{"compound": "yttrium orthoniobate", "space_group": "P-4m2", "system": "at a pressure of 20 GPa", "measured": "YNbO4 (C2/c) at ambient pressure: band gap = 4.1 eV", "method": "PBE0", "calculated band gap [eV]": 3.8}
{"compound": "Sn2GeSi5", "space_group": "R3m", "system": "+2% biaxial strain in the (100) plane", "method": "PBE0", "calculated band gap [eV]": 0.8}
{"compound": "WO3", "space_group": "P4/nmm", "measured": "WO3 (P21/c): band gap = 2.7 eV", "method": "GW (G₀W₀@PBE)", "calculated band gap [eV]": 1.1}
{"compound": "LiAlSn2P4", "space_group": "I-4", "system": "at a pressure of 6 GPa", "method": "HSE06@PBE", "calculated band gap [eV]": 2.0}
{"compound": "hafnium zirconate", "space_group": "Pc", "system": "at a pressure of 2.5 GPa", "method": "HSE03", "calculated band gap [eV]": 5.2}
{"compound": "AlGaO3", "space_group": "R3c", "system": "biaxially strained by +2% in the (11-20) plane, cell otherwise fixed", "measured": "AlGaO3 (alloy, R-3c): band gap = 6.45 eV (film, XPS energy-loss onset)", "method": "r2SCAN+D4", "calculated band gap [eV]": 4.3}
{"compound": "full-Heusler NbFe2Al", "method": "GW (G₀W₀@PBE)", "calculated band gap [eV]": 0.0}
{"compound": "ZrPtSb2Br2", "space_group": "Pm", "method": "rVV10", "calculated band gap [eV]": 0.0}
{"compound": "zinc-blende ZnSe", "space_group": "F-43m", "system": "-1% biaxial strain in the (001) plane", "measured": "unstrained ZnSe (F-43m): band gap = 2.8 eV (bulk)", "method": "GW (G₀W₀@PBEsol)", "calculated band gap [eV]": 2.1}
{"compound": "Ag2ZnGeS4", "space_group": "I-4", "measured": "Ag2ZnGeS4 (phase not stated): band gap = 2.5 eV (powder)", "method": "HSE06@PBE", "calculated band gap [eV]": 2.1}
{"compound": "sinoite (disilicon dinitride oxide)", "system": "ε_biax = -1.2% in the (001) plane", "method": "GW (G₀W₀@PBEsol)", "calculated band gap [eV]": 7.3}
{"compound": "Li2ClBr", "space_group": "R-3m", "system": "+2.25% [1-100]/[0001] shear strain", "method": "HSE06@PBE", "calculated band gap [eV]": 6.1}